Relaxed structures from a DFT study of diamond (Fd-3m) with Al on 1.56% of the C sites (2.8×10²¹ cm⁻³); periodic array of neutral dopants, at the undoped r2SCAN lattice

They can include metastable forms, forms that only their symmetry keeps from distorting, and reference structures, such as a clean host or a free molecule. Many lattices were held, and may come from another functional.

A doped cell (1 Al and 63 C atoms, net moment 0.2 μB), relaxed in r2SCAN on the undoped crystal's lattice:
64
Lattice="7.1195 0 0 0 7.1195 0 0 0 7.1195" pbc="T T T"
C 4 0.446 0.446
C 2.226 2.22 0.446
C 5.783 2.229 0.446
C 4.009 4.004 0.446
C 0.429 0.471 0.471
C 0.461 3.979 0.471
C 2.251 5.768 0.471
C 5.758 5.801 0.471
C 3.113 1.333 1.333
C 4.896 3.116 1.333
C 6.676 4.896 1.338
C 1.333 6.673 1.338
C 6.677 1.355 1.355
C 1.333 3.095 1.355
C 3.134 4.897 1.355
C 4.875 6.672 1.355
C 2.226 0.446 2.22
C 5.783 0.446 2.229
C 0.445 2.225 2.225
C 4.005 2.225 2.225
C 2.226 4.004 2.229
C 5.783 4.004 2.22
C 0.445 5.785 2.225
C 4.005 5.785 2.225
C 4.896 1.333 3.116
C 1.333 1.355 3.095
C 3.113 3.116 3.116
C 6.677 3.095 3.095
C 1.333 4.896 3.111
C 4.875 4.897 3.095
C 3.134 6.672 3.095
C 6.676 6.673 3.111
C 4.009 0.446 4.004
C 0.461 0.471 3.979
C 2.226 2.229 4.004
C 5.783 2.22 4.004
C 0.429 3.979 3.979
C 4 4.004 4.004
C 2.251 5.801 3.979
C 5.758 5.768 3.979
C 6.541 4.762 4.762
C 1.468 6.808 4.762
C 6.676 1.338 4.896
C 3.134 1.355 4.897
C 1.333 3.111 4.896
C 4.875 3.095 4.897
C 3.118 4.896 4.896
C 4.891 6.673 4.896
C 2.251 0.471 5.768
C 5.758 0.471 5.801
C 0.445 2.225 5.785
C 4.005 2.225 5.785
C 2.251 3.979 5.801
C 5.758 3.979 5.768
Al 0.445 5.785 5.785
C 4.005 5.785 5.785
C 1.333 1.338 6.673
C 4.875 1.355 6.672
C 3.134 3.095 6.672
C 6.676 3.111 6.673
C 4.891 4.896 6.673
C 3.118 6.673 6.673
C 1.468 4.762 6.808
C 6.541 6.808 6.808
